Calculated properties

- K₂MoI₂Cl₄ (space group C2/m): r2SCAN+U+rVV10 electron effective mass 3.20 m₀
- ScPSe₂S₂ (space group P-1): r2SCAN+rVV10 44 component of the elastic stiffness tensor in Voigt notation 6.7 GPa, 55 component of the elastic stiffness tensor in Voigt notation 8.3 GPa, 66 component of the elastic stiffness tensor in Voigt notation 21.8 GPa, 14 component of the elastic stiffness tensor in Voigt notation 1.9 GPa, 15 component of the elastic stiffness tensor in Voigt notation -3.9 GPa, 16 component of the elastic stiffness tensor in Voigt notation -16.6 GPa
- C₁₀H₁₆N₁₀S₂Zn (space group C2/c): r2SCAN+rVV10 formation enthalpy -0.06 eV per atom
- InAlSnF₆ (space group Cm): r2SCAN+rVV10 44 component of the elastic stiffness tensor in Voigt notation 15.2 GPa, 55 component of the elastic stiffness tensor in Voigt notation 13.9 GPa, 66 component of the elastic stiffness tensor in Voigt notation 22.7 GPa, 15 component of the elastic stiffness tensor in Voigt notation -0.4 GPa, 25 component of the elastic stiffness tensor in Voigt notation -0.5 GPa, 35 component of the elastic stiffness tensor in Voigt notation 1.2 GPa
- MgZnO₂ (space group Pna2₁): r2SCAN ratio of bulk modulus to shear modulus 2.97, longitudinal acoustic velocity 6.80 km/s, speed of sound (transverse waves) 3.28 km/s, mean sound velocity vm 3.68 km/s, T_Debye 482 K, κ_min 1.4 W m⁻¹ K⁻¹
- SrBe₂As₂ (space group P-3m1): r2SCAN electron effective mass 0.43 m₀
- Zr₂Mn₃Ru (space group P6₃/mmc): r2SCAN worst-axis resistivity scaling figure of merit ρ0 × λ 24.6 ×10⁻¹⁶ Ω m²
- K₂Na₂Sn₃S₈ (space group C2/c): r2SCAN+rVV10 abs(CQ) for Na 3.27 MHz, highest nuclear quadrupole resonance frequency of sodium 1.64 MHz
- C₁₆H₂₀N₆O₈Zn (space group P-1): r2SCAN+rVV10 minimum Zn–O interatomic distance 2.06 Å
- C₁₄H₂₀N₂O₁₀ (space group P-1): r2SCAN+rVV10 atomic volume 8.4 Å3/atom; vs experiment: volume = 9.09 Å³/atom (298 K, diffraction)
- Cs₃AuGe₄ (space group Pmmn): HSE06 computed bandgap energy 1.34 eV
- LaAu₂Ga₂Sn (space group P-3m1): r2SCAN D(EF) 0.38 per eV per atom
- CsTl(SO4)2 (space group P-3): r2SCAN electron DOS mass mde 1.7 m₀, Nc at 300 K 5.5e+19 cm⁻³, CB1–CB2 separation 3.86 eV, effective hole mass 5.6 m₀, hole DOS effective mass 8.9 m₀, effective valence band density of states (300 K) 6.6e+20 cm⁻³
- KCd(NO₂)₃ (space group R3): r2SCAN shifted to the HSE06 gap long-wavelength refractive index 1.68, electronic contribution to the dielectric constant 2.84, refractive index n (λ = 589 nm) 1.72, zero-frequency electronic birefringence Δn(0) 0.004, birefringence Δn at 589 nm 0.006, Abbe's number 30
- Mg₆NiIn₃ (space group Pnnm): r2SCAN worst-axis resistivity scaling figure of merit ρ0 × λ 21.6 ×10⁻¹⁶ Ω m²
- K2UCl5 (space group Pnma): r2SCAN+U mh* along b 35 m₀